Ti2SbP (P63/mmc) by DFT (r2SCAN) (remark: metallic, and in good metals electrons carry most of the heat) → electronic part of the thermal conductivity at 300 K derived from the electrical resistivity via the W–F law 23 W/(m K), Pugh's ratio B/G 1.58, longitudinal sound velocity 6.25 km s⁻¹, transverse elastic wave velocity v_t 3.66 km s⁻¹, average sound speed v_avg 4.06 km s⁻¹, θ_Debye 461 K, theoretical minimum κ_L 1.1 W/(m K)
K5Hf2F13 (C2/m) by r2SCAN shifted to the HSE06 gap → refractive index (589 nm, nearly ⊥ ab plane) 1.43, real part of the refractive index at 589 nm with the electric field 7° off the a axis 1.43, n (E ∥ b, λ = 589 nm) 1.44
NbAu₂Zn (P4/mmm) by DFT (r2SCAN) → elastic tensor component C11 208 GPa, elastic tensor component C12 132 GPa, elastic tensor component C13 144 GPa, elastic tensor component C33 190 GPa, elastic tensor component C44 78.2 GPa, elastic tensor component C66 49.3 GPa
La₂RhCu₂ (C2/m) by DFT (r2SCAN) → 5d-projected local density of states at the Fermi level per eV per lanthanum atom 0.94, 4f-projected local density of states at the Fermi level per eV per lanthanum atom 0.073, 4d-projected local density of states at the Fermi level per eV per rhodium atom 0.30, 3d-projected local density of states at the Fermi level per eV per copper atom 0.098
ScPd₅Zn₂ (I4/mmm) by DFT (r2SCAN) → bare Drude plasma energy 3.79 eV, minimum unscreened plasma energy over polarizations 3.50 eV, solar absorptance α_s (opaque) 42 %, visible light transmittance of a 10 nm film 19 %, spectral width of the hyperbolic regime 0.00 eV, avg. Im ε_inter for λ from 800 to 2500 nm 37
ScCo₆Si₄ (P6̄m2) by DFT (r2SCAN) → magnetic moment 0.02 Bohr magnetons per atom
ordered Ca₂In₀.₅Al₀.₅ (C2/c) by DFT (r2SCAN) → absorptive part of the interband relative permittivity at 0.5 eV 45, absorptive part of the interband relative permittivity at 0.75 eV 49, absorptive part of the interband relative permittivity at 1 eV 41, absorptive part of the interband relative permittivity at 1.25 eV 31, absorptive part of the interband relative permittivity at 1.5 eV 24, absorptive part of the interband relative permittivity at 2 eV 11
MoIr3 (Pmmn) by DFT (r2SCAN) → volume per atom 14.4 Å³/atom; vs experiment: MoIr3 (P63/mmc): volume = 14.29 Å³/atom (diffraction)
Fe₁₃Si₂ (P1̄) by DFT (r2SCAN) → volume per atom 11.5 Å³/atom
Sc₁₂C₅N (C2/m) by DFT (r2SCAN) → elastic tensor component C46 -11.9 GPa
BaCo₂S₃ (Cmcm) by DFT (r2SCAN) → theoretical energy band gap 0.28 eV
manganese metastannate (R3̄c) by r2SCAN+U shifted to the HSE06 gap → RI at 589 nm (polarization ⊥ c) 2.07, refractive index n in the crystallographic c direction at λ = 589 nm 2.02
Ni₃Sb₄O₆F₆ (I4̄3m) by hybrid DFT (HSE06) → theoretical smallest valence-to-conduction band separation at the same k-point 4.46 eV, theoretical energy gap including spin-orbit interaction 4.27 eV
Cu3Ag (C2/c) by DFT (r2SCAN) → volume per atom 13.0 Å³/atom
LaNiGa₂ (Cmcm) by DFT (r2SCAN) → formation energy -0.65 eV atom⁻¹
matlockite-type calcium hydride bromide by r2SCAN+rVV10 → density of states effective mass for electrons 0.89 m0, effective density of states for electrons at T = 300 K 2.1e+19 cm⁻³, energy offset of the second conduction band from the first 0.60 eV, effective hole mass 1.1 m0, hole DOS mass m_dh 1.5 m0, effective density of states in the valence band at 300 K 4.4e+19 cm⁻³
BaLaNi₂As₂ (P3̄m1) by DFT (r2SCAN) → D(E_F) 0.33 per eV per atom
KLiSnAs₂ (C2/m) by hybrid DFT (HSE06) → theoretical smallest valence-to-conduction band separation at the same k-point 0.64 eV, theoretical energy gap including spin-orbit interaction 0.59 eV, theoretical SOC-corrected minimum direct gap 0.59 eV
Ba₂YF₈ (C2/m) by DFT (r2SCAN) → volume per atom 15.2 Å³/atom
Ba₃Al₂(PO₄)₄ (P1̄) by r2SCAN shifted to the HSE06 gap → static refractive index n(0) 1.61, electronic dielectric constant 2.60, index of refraction at 589 nm 1.62, optical anisotropy Δn in the long-wavelength limit 0.007, birefringence (λ = 589 nm) 0.007, Abbe number V_d 77
C₁₄H₂₈CoN₂O₁₂ (P1̄) by r2SCAN+U+rVV10 → elastic tensor component C45 0.3 GPa, elastic tensor component C46 0.0 GPa, elastic tensor component C56 0.2 GPa
TiRh₅As (P4/mmm) by DFT (r2SCAN) → L* (CIELAB colour) 81, CIE a* -2, b* coordinate in CIELAB colour space -7, chroma in the CIE L*a*b* colour space 7
Ca₂NiCoN₂ (P4₂/mnm) by hybrid DFT (HSE06) → theoretical energy band gap 0.82 eV
SrY₂MnN₄ (Cmcm) by DFT (r2SCAN) (remark: metallic, and in good metals electrons carry most of the heat) → Pugh's ratio B/G 1.73, longitudinal sound velocity 6.64 km s⁻¹, transverse elastic wave velocity v_t 3.79 km s⁻¹, average sound speed v_avg 4.21 km s⁻¹, θ_Debye 511 K, theoretical minimum κ_L 1.3 W/(m K)